Within vdW-DF-cx, cadmium monoxide (CdO) in Fm-3m, no. 225 is found to have a G_Hill of 48.38 GPa, a Young's modulus (Voigt–Reuss–Hill average) of 130.5 GPa, a C11 of 216.2 GPa, a C12 of 108.2 GPa and a C44 of 44.93 GPa.
Within rigid-ion Morse (force field), rock salt nickelous oxide (remark: not the ground state) is found to have a G_Hill of 116.0 GPa, a Young's modulus (Voigt–Reuss–Hill average) of 290.1 GPa, a C11 of 346.6 GPa, a C12 of 116.8 GPa, a C44 of 116.8 GPa and a Poisson's ratio (Voigt–Reuss–Hill average) of 0.250. Measurements on NiO (Fm-3m) find a shear modulus of 90.77 GPa (single crystal, 298 K), a Young's modulus of 231.9 GPa (single crystal, 298 K), a C11 of 334 GPa (read from graph), a C12 of 125 GPa (298 K, ultrasonic), a C44 of 105 GPa (298 K, ultrasonic) and a Poisson's ratio of 0.28 (single crystal, 298 K).
PtNiAl in P3m1, no. 156 was studied in EAM (force field) (remark: doubtful: it relaxed to a cell whose proportions differ from the given one's by over 8%), where its G_Hill equals 47.76 GPa, its Young's modulus (Voigt–Reuss–Hill average) equals 129.9 GPa, its C11 equals 241.6 GPa, its C12 equals 134.5 GPa, its C13 equals 106.7 GPa and its C33 equals 219.2 GPa.
In2BiSbTe4 in C2/m, no. 12 was studied in PET-OMat-S (machine-learned potential), where its G_Hill equals 15.14 GPa, its Young's modulus (Voigt–Reuss–Hill average) equals 38.50 GPa, its Poisson's ratio (Voigt–Reuss–Hill average) equals 0.271, its longitudinal sound velocity vl (polycrystalline) equals 2.723 km s⁻¹, its transverse elastic wave velocity in the polycrystal equals 1.526 km s⁻¹ and its elastic Debye temperature θD equals 155.8 K.
Mg2SnO4 in Pbam was studied in r2SCAN, where its G_Hill equals 89.88 GPa, its Young's modulus (Voigt–Reuss–Hill average) equals 224.5 GPa, its E − E(Imma) equals 33.34 meV/atom, its Poisson's ratio (Voigt–Reuss–Hill average) equals 0.249 and its longitudinal sound velocity vl (polycrystalline) equals 7.373 km s⁻¹. In the lab, Mg2SnO4 (spinel, Fd-3m) shows a longitudinal speed of sound of 6.83 km/s (polycrystal).
MgCd3Zn4O8 in P3m1, no. 156 was studied in MACE-MPA-0 (machine-learned potential), where its G_Hill equals 28.91 GPa, its Young's modulus (Voigt–Reuss–Hill average) equals 79.39 GPa, its C11 equals 140.7 GPa, its C12 equals 80.60 GPa, its C13 equals 79.43 GPa and its C33 equals 182.3 GPa.
BaHfS3 in I4/mcm was studied in PBEsol, where its G_Hill equals 37.16 GPa, its Young's modulus (Voigt–Reuss–Hill average) equals 96.62 GPa, its E − E(P4mm) equals -30.55 meV/atom, its Poisson's ratio (Voigt–Reuss–Hill average) equals 0.300 and its longitudinal sound velocity vl (polycrystalline) equals 4.766 km s⁻¹.
Cd4Hg2S3Se3 in P3m1, no. 156 was studied in Stillinger-Weber (force field), where its G_Hill equals 30.50 GPa, its Young's modulus (Voigt–Reuss–Hill average) equals 77.86 GPa, its C11 equals 101.0 GPa, its C12 equals 38.38 GPa, its C13 equals 34.49 GPa and its C33 equals 105.2 GPa.